Calculations on P2Se3 (space group P-3m1) with rVV10 yield a volume per atom of 22.2 A^3/atom.
Calculations on YRuO3 (space group Pnma) (+2.4% biaxial strain in the (010) plane) with MS-PBEl yield a total magnetic moment per atom of 0.20 μB per atom.
Calculations on tetragonal Cs2AlF5 (space group P4/mmm, #123) with DFT-r2SCAN yield a hole effective mass mh* harmonically averaged over directions of 4.334 m_0.
With r2SCAN+rVV10, we obtain for tetragonal Mg2NiAu4 (space group I4/mmm, #139) a volume per atom of 17.1 A^3/atom.
With TM, we obtain for TiWMoSi6 (space group Fmm2) a mean density of states in a window of roughly ±0.2 eV centred on EF of 0.315 states/eV per atom.
With DFT (LDA), we obtain for tetragonal MgCo3Al2 (space group P4/mmm, #123) a volume per atom of 11.5 A^3/atom.
With PET-MAD-S 1.6 (machine-learned potential), we obtain for rhombohedral ordered In0.5Al0.5P0.75Sb0.25 (space group R3m, #160) a lowest optical-branch frequency at the BZ center (negative for an imaginary mode) of 40.81 cm⁻¹.
Calculations on orthorhombic Ga4NP2As (space group Pmm2, #25) with DFT-r2SCAN yield a crystal density of 4.887 g/cm3, a ⟨dNN⟩ of 2.250 Å, a cell length a of 3.741 Å, a unit-cell parameter b of 3.741 Å, a cell parameter along the c axis of 10.44 Å and a mean distance between the Ga site and its first-shell neighbors of 2.263 Å.
Calculations on Ba2In3Sn (space group Cm) (on the lattice of Sr2In3Sn) with DFT-r2SCAN yield an intrinsic resistivity at 300 K of 114.3 μΩ·cm.
Calculations on Cu6ZnGe (space group P-6m2) with r2SCAN+SOC yield a mean density of states in a window of roughly ±0.2 eV centred on EF of 0.285 states/eV per atom.
With MACE-MPA-0 (machine-learned potential), we obtain for tetragonal Na2CuAsS4 (space group I-42m, #121) a lowest optical-branch frequency at the BZ center (negative for an imaginary mode) of 75.50 cm⁻¹.
With DFT-PBEsol, we obtain for CrB-type VB (space group Cmcm, #63) (-1.2% biaxial strain in the (100) plane) a mean density of states in a window of roughly ±0.2 eV centred on EF of 0.293 states/eV per atom, an average band velocity magnitude at EF of 4.073 10⁵ m/s, an E_strained − E_unstrained of 5.356 meV atom⁻¹ and a ⟨σ∥⟩ (tension positive) of -8.253 GPa.
Calculations on tetragonal AgHg2InSe4 (space group I-42m, #121) (-3% biaxial strain in the (001) plane, other dimensions held) with DFT-r2SCAN (remark: without LO-TO splitting) yield a top zone-centre optical mode of 219 cm⁻¹.
With DFT-PBEsol, we obtain for rhombohedral Lu2YAlO6 (space group R-3, #148) (on the lattice of La2YAlO6) (remark: without LO-TO splitting) a top zone-centre optical mode of 598 cm⁻¹.
With DFT (LDA), we obtain for monoclinic ordered Ba0.25Sr0.5Ca0.25Se (space group P2/m, #10) (on the lattice of BaSr2CaTe4) a calculated band gap Eg of 1.81 eV.
With r2SCAN+D3(BJ)-ATM, we obtain for rhombohedral ordered AlAs0.625Sb0.375 (space group R3m, #160) a hole effective mass mh* harmonically averaged over directions of 0.304 m_0.
Calculations on rhombohedral CdB2GeO6 (space group R-3, #148) with SevenNet-0 (machine-learned potential) yield a C44 of 38.31 GPa, a Poisson's ratio νH in the Hill approximation of 0.304, a polycrystalline longitudinal elastic wave velocity vl of 6.588 km s⁻¹, an aggregate shear-wave velocity VS of 3.493 km s⁻¹ and a Debye characteristic temperature from elastic data of 537.4 K.
Calculations on cubic MgYPt2 (space group Fm-3m, #225) with DFT-HSE06 yield a calculated band gap Eg of 0.00 eV.
Calculations on KIrSe2 (space group R3m) with DFT-PBEsol (remark: without LO-TO splitting) yield a top zone-centre optical mode of 221 cm⁻¹.
With PET-MAD-S 1.6 (machine-learned potential), we obtain for tetragonal ordered Y3HgAl0.5In1.5 (space group I4mm, #107) a GH of 21.83 GPa, an isotropic Young's modulus in the Voigt–Reuss–Hill (VRH) scheme of 58.26 GPa, a C11 of 104.6 GPa, a C12 of 22.59 GPa, a C13 of 53.32 GPa and a C33 of 63.40 GPa.
Calculations on rhombohedral CdAlAsTe (space group R3m, #160) with PET-OMAD-S (machine-learned potential) yield a GH of 22.73 GPa, an isotropic Young's modulus in the Voigt–Reuss–Hill (VRH) scheme of 59.47 GPa, a C11 of 82.07 GPa, a C12 of 33.30 GPa, a C13 of 33.31 GPa and a C33 of 103.7 GPa.
Calculations on triclinic RbCdBiBr3Cl3 (space group P1, #1) with DFT-r2SCAN yield an enthalpy of formation of -1.41 eV/atom.
Calculations on rhombohedral MnTiF6 (space group R-3, #148) with DFT-HSE06 yield a maximum atom-resolved spin moment of 4.475 Bohr magnetons.
Calculations on cubic Si4C3Ge (space group P-43m, #215) (at 1.5 GPa) with DFT-HSE06 yield a mean density of states in a window of roughly ±0.2 eV centred on EF of 0.063 states/eV per atom.
With DFT (LDA), we obtain for SnHf2SiO8 (space group C2/m) (remark: doubtful: it includes the strain energy of another functional's geometry) an enthalpy of formation of -3.19 eV/atom.
With PET-OMAD-S (machine-learned potential), we obtain for orthorhombic MgZn2S2Te (space group Imm2, #44) an enthalpy of formation of -0.80 eV/atom.
Calculations on Au2ZrAl (space group P4/mmm) (on the lattice of Au2AgAl) with optB88-vdW (remark: doubtful) yield a mean density of states in a window of roughly ±0.2 eV centred on EF of 0.638 states/eV per atom and an average band velocity magnitude at EF of 5.445 10⁵ m/s.
Calculations on HfPdCuGa2 (space group I-4m2) (on the lattice of HfPdCuSi2) with DFT (LDA) yield a mean density of states in a window of roughly ±0.2 eV centred on EF of 0.627 states/eV per atom.
Calculations on trigonal ScY3Ga2N6 (space group P3m1, #156) (on the lattice of ScIn3Ga2N6) with DFT-PBEsol yield a lowest optical-branch frequency at the BZ center (negative for an imaginary mode) of 27.74 cm⁻¹.
Calculations on tetragonal ZrV2N (space group P4/nmm, #129) with DFT-HSE06 yield an enthalpy of formation of -0.96 eV/atom.
Calculations on monoclinic Ta2CSeS (space group Cm, #8) with r2SCAN+rVV10 yield a volume per atom of 16.6 A^3/atom.
With TM, we obtain for tetragonal Co2FeGa (space group P4/mmm, #123) an enthalpy of formation of -0.27 eV/atom. Experiment gives Co2FeGa (Fm-3m) a formation enthalpy of -103.2 kJ/mol (powder, 298 K, high-temperature direct synthesis calorimetry).